Computed values

Compound, Space group, System, Theory, Mean atomic volume [Å³/atom], lab value
GeSi6C, Pm, +3% biaxial strain in the (010) plane, PET-OMat-S (machine-learned potential), 18.7, -
wurtzite Si0.5Ge0.5, -, -, GGA-PBE, 21.9, -
Ge5C3, "Cm, No. 8", (001) in-plane biaxial strain of +3%, PET-MAD-S 1.6 (machine-learned potential), 15.1, -
Al3Cu, "C2/m, No. 12", -, EAM (force field), 14.1, -
CaPbTi2O6, P4mm, -, MACE-MPA-0 (machine-learned potential), 13.7, -
ordered Ta0.5Nb0.5P, "P-6, No. 174", -, PET-MAD-S 1.6 (machine-learned potential), 18.2, -
tetragonal TBCCO-2201, -, (100) in-plane biaxial strain of +3%, LDA, 15.7, unstrained Tl2Ba2CuO6 (Cmce): volume = 15.87 Å³/atom (diffraction)
Fe2CoNi, I4/mmm, -, EAM (force field), 11.4, -
ordered Mg0.5Zn0.5F2, "Cmmm, No. 65", -, SevenNet-l3i5 (machine-learned potential), 11.8, -
PdNaCsI2Br4, "I-4m2, No. 119", 3 GPa, r2SCAN+D3(BJ)-ATM, 30.1, -
dhcp Pd, P63/mmc, -, TPSS, 14.9, Pd (Fm-3m): volume = 14.75 Å³/atom (diffraction)
delta′-niobium(III) nitride, -, (0001) in-plane biaxial strain of +1.6%, PET-MAD-S 1.6 (machine-learned potential), 11.0, unstrained NbN (P63/mmc): volume = 10.55 Å³/atom (diffraction)
K2TeOF4, "Cmcm, No. 63", 10 GPa, r²SCAN, 13.9, K2TeOF4 (Cmcm) at ambient pressure: volume = 17.95 Å³/atom (diffraction)
Co2SSb2O, "Pm, No. 6", (010) in-plane biaxial strain of -0.75%, PET-OMAD-S (machine-learned potential), 15.0, -
As8Te9, "R-3m, No. 166", -, PBE+D3(BJ), 26.1, -
VSrSb2, "I4/mmm, No. 139", (110) in-plane biaxial strain of +0.5%, MACE-MPA-0 (machine-learned potential), 28.0, -
VCoO2F4, "P31, No. 144", -, PBE+U, 13.5, -
Ge3SnSe2Te2, "Pmmm, No. 47", -, PET-MAD-S 1.6 (machine-learned potential), 25.9, -
erniggliite (Tl2As2SnS6), -, under uniaxial strain of +1% in the [0001] direction, MACE-MPA-0 (machine-learned potential), 27.4, unstrained Tl2As2SnS6 (P-3): volume = 25.17 Å³/atom (diffraction)
MoNbTaP3, "P3m1, No. 156", (0001) in-plane biaxial strain of -1%, GGA-PBEsol, 14.9, -
ordered RbCl0.8I0.2, "P4/mmm, No. 123", -, GGA-PBE, 39.8, -
gallium monoarsenide (GaAs), -, (001) in-plane biaxial strain of -1.5%, PET-OMat-S (machine-learned potential), 23.4, unstrained GaAs (F-43m): volume = 22.59 Å³/atom (diffraction)
Cs2HfCl3I3, R3m, -, GGA-PBE, 41.3, -
Na9Sn4, Cmcm, -, PET-MAD-S 1.6 (machine-learned potential), 27.8, volume = 28.99 Å³/atom (diffraction)
Sn3Zn2HgP6, "P-4m2, No. 115", (001) in-plane biaxial strain of +1.5%, GGA-PBE, 24.6, -
sellaite (magnesium difluoride), -, -, PET-OMat-S (machine-learned potential), 11.4, volume = 10.87 Å³/atom (diffraction)
Ga2Ni2CaLi, "Cmcm, No. 63", -, GGA-PBE, 16.3, -
TaSiC2, "P3m1, No. 156", -, MACE-MPA-0 (machine-learned potential), 12.4, -
sodium wolframate (Na2WO4), "Fd-3m, No. 227", (001) in-plane biaxial strain of +2.4%, GGA-PBE, 14.6, "unstrained Na2WO4 (Fd-3m): volume = 13.59 Å³/atom (298 K, diffraction)"
B20 cobalt monosilicide, "P213, No. 198", -, SCAN, 10.4, -
Mg2PI, "R3m, No. 160", -, PBE+D3(BJ), 29.0, -
SnCSi, "P3m1, No. 156", -, GGA-PBE, 17.8, -